{"formula": "Fe3Sn2", "sg": "R-3m, #166", "case": "under an applied pressure of 3 GPa", "observed": "Fe3Sn2 (rhombohedral, R-3m) at ambient pressure: ordered moment = 2.02 μB (for Fe, 4.2 K)", "xc": "DFT (r2SCAN)", "density of states within about 0.2 eV of the Fermi energy [states/eV per atom]": 0.460, "spin polarization near EF [%]": -15.64, "largest single-site spin moment (m_max) [μ_B]": 2.424}
{"formula": "eta-AuSn4", "sg": "Ccce, #68", "case": "+3% uniaxial deformation along [010]", "observed": "unstrained AuSn4 (Aea2): volume = 24.84 Å³/atom (diffraction)", "xc": "DFT-PBEsol", "volume [Å³ per atom]": 25}
{"formula": "Sc2BC2", "sg": "I4/mmm, #139", "case": "+1.5% isotropic strain within the (001) plane", "xc": "MACE-MPA-0 (machine-learned potential)", "lowest zone-centre optic mode frequency (negative when imaginary) [cm^-1]": 194.7}
{"formula": "Ni2P", "sg": "I4/mcm, #140", "observed": "Ni2P (P-62m): formation enthalpy = -44 kcal/mol (298 K)", "xc": "SevenNet-0 (machine-learned potential)", "remark": "doubtful", "formation enthalpy [eV per atom]": -0.4}
{"formula": "FeCoIn", "sg": "I4mm, #107", "xc": "DFT (r2SCAN)", "isotropic Poisson ratio (VRH)": 0.295, "polycrystalline longitudinal elastic wave velocity vl [km/s]": 4.828, "vt (polycrystal) [km/s]": 2.603, "elastic Debye temperature θD [K]": 354.6}
{"formula": "Nb3GeO6", "sg": "P6_322, #182", "xc": "DFT-PBEsol", "density of states within about 0.4 eV of the Fermi energy [states/eV per atom]": 0.430}
{"formula": "PbZnSbF", "sg": "P4/nmm, #129", "xc": "SevenNet-0 (machine-learned potential)", "lowest zone-centre optic mode frequency (negative when imaginary) [cm^-1]": 20.40}
{"formula": "MoCo3NiSi7", "sg": "Pmm2", "xc": "DFT (r2SCAN)", "density of states within about 0.4 eV of the Fermi energy [states/eV per atom]": 0.260}